Simulation summary

Sc2Hf3O3 (space group P6_3/mmc) / r2SCAN meta-GGA / computed band-gap energy 0.00 eV
MgO (space group Fm-3m) / TDDFT on the F centre (PBE0, in an embedded cluster) / TDDFT mean energy of the F-centre absorption band 5.43 eV / position of the lowest-energy component of the F-center band from time-dependent DFT 5.43 eV / splitting of the F-center band components at the TD-DFT level 0.00 eV
SrCa2F6 (space group P-3m1) / r2SCAN+rVV10 / volume 14.2 Å3/atom
Pt2Nb4N3 (space group P-3m1) / r2SCAN meta-GGA / volume 12.6 Å3/atom
(01-12) Zr3Pt4 surface (space group R-3) / r2SCAN meta-GGA / surface formation energy 1.81 J/m²
La2S3 (space group I-42d) / r2SCAN+rVV10 / volume 24.9 Å3/atom; vs lab value: La2S3 (Pnma): volume = 25.78 Å³/atom (diffraction)
RbSc2SnO2 (space group P-3m1) / r2SCAN meta-GGA / enthalpy of formation -2.08 eV per atom
GaSeI (space group Pca2_1) / r2SCAN+rVV10 / computed band-gap energy 2.39 eV
Rb2La2S3 (space group R-3m) / vdW-DF-cx / volume 33.6 Å3/atom
Rh4In3Al (space group P2/m) / r2SCAN meta-GGA / enthalpy of formation -0.64 eV per atom
CaLuHfN3 (space group P3_112) / HSE06 hybrid DFT / computed smallest direct band-gap energy E_g,dir 2.05 eV / computed electronic band gap E_g with SOC included 1.34 eV
Ag3PbZn4In(AsO4)6 (space group C2) / r2SCAN meta-GGA / enthalpy of formation -1.32 eV per atom
wurtzite-stannite Cu2HgSiS4 / DD-RSH-CAM with spin-orbit coupling / computed smallest vertical gap relative to the band gap E_g, both from DD-RSH-CAM 0.02 eV
antiperovskite Ca3SbN / r2SCAN, harmonic / r2SCAN wavenumber of the lowest Γ-point optical phonon (negative when imaginary) 115 cm⁻¹ / r2SCAN maximum zone-center phonon frequency without the nonanalytic correction 322 cm⁻¹ / lowest cell-doubling phonon frequency (r2SCAN, negative if imaginary) 74 cm⁻¹ / largest imaginary phonon frequency (r2SCAN, given as negative, 0 if none) 0 cm⁻¹ / highest phonon frequency calculated with r2SCAN 476 cm⁻¹ / avg. phonon freq. (DFT, r2SCAN) 204 cm⁻¹
(100) Sr2As7I surface (space group P2_13) / r2SCAN meta-GGA / surface formation energy 0.29 J/m²
Zr2Ag2Al (space group I4/mmm) / r2SCAN meta-GGA / enthalpy of formation -0.24 eV per atom
CsKSi2 (space group I41/acd) / r2SCAN+rVV10 / mass per unit volume 2.82 g/cm³ / ΔE vs. competing phases 29 meV atom⁻¹ / cohesion energy 2.97 eV per atom
CsSc11Te8Se8 (space group R-3m) / r2SCAN+rVV10 / shear modulus G 15 GPa / E-modulus 37 GPa
(100) LiCa2IBr2ClF surface (space group P2_1/m) / r2SCAN+rVV10 / surface formation energy 0.23 J/m²
Sc2Ge2O7 (space group P4_12_12) / HSE06 hybrid DFT / computed band-gap energy 5.93 eV
HfTa3Ge4Sb3Te (space group P4mm) / r2SCAN meta-GGA / enthalpy of formation -0.31 eV per atom
(010) CaNiGa2 surface (space group Cmcm), slab: large / RPBE / E_ad of C using RPBE 3.22 eV / CO adsorption energy (RPBE) -1.00 eV / DFT-RPBE adsorption energy of atomic carbon minus that of CO 4.22 eV
(010) Zr6CuAu2 surface (space group Fmmm) / DFT (PBEsol) / WF 4.00 eV
Mg14Pt16Tl3 (space group P4/mmm) / r2SCAN meta-GGA / magnetic moment 0.00 μB per atom
SrZnAlF7 (space group C2/c), ion: Mn2+ / a hybrid's calculation of manganese's light (HSE06 ΔSCF on r2SCAN+U's structure, scaled to measurement) / Mn²⁺ emission energy 2.4 eV
GaZr4P2Te4 (space group Pmma) / r2SCAN meta-GGA / shear modulus G 28 GPa / E-modulus 69 GPa
Li4ZnTeO6 (space group C2), (11-1) surface / r2SCAN meta-GGA (remark: may be polar) / surface formation energy 0.96 J/m²
(10-11) rhombohedral double perovskite Ba2BiTaO6 surface / r2SCAN meta-GGA / surface formation energy 0.71 J/m²
(210) Ba2ZnUO6 surface (space group Fm-3m) / r2SCAN meta-GGA / surface formation energy 0.92 J/m²
Cs2Rb (space group P4_2/mnm) / r2SCAN meta-GGA / largest atom-resolved magnetic moment 0.03 μB / μ_0M_s 0.00 T / magnitude of the spin polarisation P at the Fermi energy 0.00 %
In2GeTeSe (space group P3m1) / r2SCAN+rVV10 / enthalpy of formation -0.41 eV per atom
(001) PrBr2Cl surface (space group P2_1/m) / r2SCAN+rVV10 (remark: 4f levels left out) / electron affinity E_ea calculated with a semilocal XC functional 3.62 eV / semilocal ionization energy 7.61 eV